Calculated properties

Calculations on the (110) surface of HfSiO4 (I41/amd) (9.4 Å film) with PBE0@PBE yield an EA of 2.61 eV.

Calculations on the (001) face of orthorhombic perovskite LaGaO3 (5.5 Å thick film) with PBE+D3 yield an EA of 2.90 eV.

With PBE+D3(BJ), we obtain for an atomically thin sheet of monoclinic SnSSe (P21/m, No. 11) (1 monolayer) an EA of 5.17 eV.

With PBEsol, we obtain for the (11-20) face of rhombohedral Ga2NP (R3m, No. 160) (3.5 Å thick film) an EA of 3.36 eV.

Calculations on the (11-20) face of trigonal InGaNSb (P3m1, No. 156) (3.9 Å thick film) with PBE+D4 yield an EA of 3.56 eV.

Calculations on a sheet of α-SnSe (Pnma) (3 layers) with HSE06@PBE yield an EA of 3.44 eV. In experiments on SnSe (orthorhombic (GeS-type, Pnma)), the electron affinity is 4.03 eV ((100) face, photoemission plus optical absorption).

Calculations on an atomically thin sheet of α-MoO3 (Pnma, No. 62) (1 monolayer) with LDA yield an EA of 7.12 eV. Experimentally, MoO3 (Pnma) has an electron affinity of 6.4 eV.

Calculations on the (11-20) surface of InAl2N3 (P3m1) (8.1 Å film) with PBE yield an EA of 4.10 eV.

With r2SCAN+D3(BJ), we obtain for an atomically thin sheet of hexagonal InGaSe2 (P63mc, No. 186) (2 ML) (remark: doubtful) an EA of 4.64 eV.

With HSE06@PBE, we obtain for the (11-20) face of trigonal Zn4S3Se (P3m1, No. 156) (7.6 Å thick film) an EA of 3.02 eV.

Calculations on the (110) face of chalcopyrite MgSiAs2 (6.3 Å thick film) with PBE yield an EA of 4.66 eV.

Calculations on the (11-20) surface of GaAlP2 (P3m1) (3.8 Å film) with PBE yield an EA of 3.78 eV.

Calculations on a sheet of TiSSe (P63mc) (2 layers) with LDA (remark: doubtful) yield an EA of 6.13 eV.

Calculations on a sheet of Ge4S2SeTe (Cm) (1 layer) with HSE06@PBE yield an EA of 3.32 eV.

With LDA, we obtain for the (0001) face of trigonal Al2O3 (P3121, No. 152) (5.5 Å thick film) an EA of 3.75 eV. As measured, Al2O3 (phase not stated) has an electron affinity of 1.92 eV.

Calculations on the (10-11) surface of lonsdaleite (C) (P63/mmc) (6.8 Å film, hydrogen-capped) with PBE yield an EA of 0.84 eV.

Calculations on the (110) face of thortveitite (Sc2Si2O7) (C2/m, No. 12) (10.2 Å thick film) with PBE yield an EA of 3.08 eV.

Calculations on the (100) face of tetragonal In2AlSb3 (I-4m2, No. 119) (9.1 Å thick film) with PBEsol yield an EA of 3.96 eV.

With PBE, we obtain for the (100) face of tetragonal BiSi2NbO8 (I-4m2, No. 119) (10.2 Å thick film) an EA of 4.87 eV.

Calculations on the (010) face of orthorhombic Mg3Cd2O5 (Immm, No. 71) (6.7 Å thick film) with PBE yield an EA of 3.36 eV.

Calculations on a (010) film of YScInN3 (about 7 Å thick (on the ordered crystal's own axes)) with RPBE yield an EA of 2.47 eV.

With PBEsol, we obtain for the (001) face of thenardite (Na2SO4) (9.3 Å thick film) an EA of 2.14 eV.

With rVV10, we obtain for an atomically thin sheet of monoclinic NbSnS3Se (Cm, No. 8) (2 ML) an EA of 5.67 eV.

With rev-vdW-DF2, we obtain for a sheet of SnGeS2 (Pmc21) (4 layers) (remark: doubtful) an EA of 3.36 eV.

Calculations on the (010) face of orthorhombic SnSiO4 (Cmmm, No. 65) (12.7 Å thick film) with PBE0@PBE yield an EA of 4.69 eV.

Calculations on the (100) face of tetragonal MgCd4S4Te (I-4m2, No. 119) (8.6 Å thick film) with PBE yield an EA of 4.13 eV.

Calculations on the (001) surface of rutile GeO2 (P42/mnm) (4.3 Å film) with PBEsol+D3(BJ) yield an EA of 6.19 eV.

Calculations on an atomically thin sheet of monoclinic Hf2ZrS2Se4 (Cm, No. 8) (1 monolayer) with HSE06@PBE yield an EA of 4.66 eV.

Calculations on the (11-20) face of rhombohedral Cd4HgTe5 (R3m, No. 160) (9.2 Å thick film) with PBEsol yield an EA of 4.00 eV.

With PBE, we obtain for the (010) face of monoclinic Cd3Zn2S2Se3 (Cm, No. 8) (4.2 Å thick film) an EA of 3.73 eV.

Calculations on the (001) face of B1 RbF (5.7 Å thick film) with HSE06 yield an EA of 0.64 eV.

With HSE03, we obtain for the (110) face of tetragonal ScInN2 (P4/mmm, No. 123) (9.2 Å thick film) an EA of 3.58 eV.